zinc vanadium oxide ZnV₂O₄ in No. 141 by MS0 (remark: not the ground state) => D(E) averaged from about 0.4 eV below to about 0.4 eV above EF 0.456 states/eV per atom, DOS spin polarization near EF 99.96 %, largest atomic spin magnetic moment 1.854 μ_B; vs experiment: ordered moment 0.65 μB (for V, 1.8 K, neutron powder diffraction)
La3IrNi2Sn3 in P31m, neutral Sn vacancy, 27-atom cell by r2SCAN+SOC => D(E) averaged from about 0.4 eV below to about 0.4 eV above EF 0.542 states/eV per atom
yttrium indium carbide Y₆In₂C in No. 225, phosphorus on the carbon site (P_C), 1/4 substitution by MS1 => D(E) averaged from about 0.4 eV below to about 0.4 eV above EF 0.695 states/eV per atom
Cu-Al compound Cu₃Al in No. 139 by r2SCAN+rVV10 => D(E) averaged from about 0.4 eV below to about 0.4 eV above EF 0.284 states/eV per atom
Ag-In-Sn compound Ag₁₄InSn in No. 123, neutral indium antisite on the silver site (In_Ag) (site 2 of 5), 32-atom simulation cell by HSE06 => D(E) averaged from about 0.4 eV below to about 0.4 eV above EF 0.260 states/eV per atom
Hf₈C₃N₃ in No. 2, neutral vacancy on the hafnium sublattice (V_Hf) (site 2 of 5), 28-atom simulation cell by r2SCAN+SOC => D(E) averaged from about 0.4 eV below to about 0.4 eV above EF 0.355 states/eV per atom
Co2AlSi2 in P-3m1, Sb substituting for Al, 1 in 6 by r²SCAN => D(E) averaged from about 0.4 eV below to about 0.4 eV above EF 0.257 states/eV per atom
La-Cu-Ga compound La₂Cu₃Ga in No. 69, palladium on the copper site (Pd_Cu) (site 2 of 2), dopant: Pd, 8.33% by vdW-DF2 => D(E) averaged from about 0.4 eV below to about 0.4 eV above EF 0.820 states/eV per atom
zirconium titanium nitride Zr₅Ti₃N₄ in No. 25 by HSEsol => D(E) averaged from about 0.4 eV below to about 0.4 eV above EF 0.388 states/eV per atom
HfZrGe₂As₂ in No. 99, neutral vacancy on the arsenic sublattice (V_As) (9-fold site), 24-atom simulation cell by PBEsol => D(E) averaged from about 0.4 eV below to about 0.4 eV above EF 0.390 states/eV per atom
Pt2PdAl in P4/mbm, neutral Pd-on-Al antisite, 32-atom cell by HSE06 => D(E) averaged from about 0.4 eV below to about 0.4 eV above EF 0.520 states/eV per atom
Fe-Co-Ni compound Fe₃CoNi₁₂ in No. 38 by HISS (remark: doubtful: the run may have ended in a false, metastable or unconverged electronic or spin state) => D(E) averaged from about 0.4 eV below to about 0.4 eV above EF 0.169 states/eV per atom, DOS spin polarization near EF 19.59 %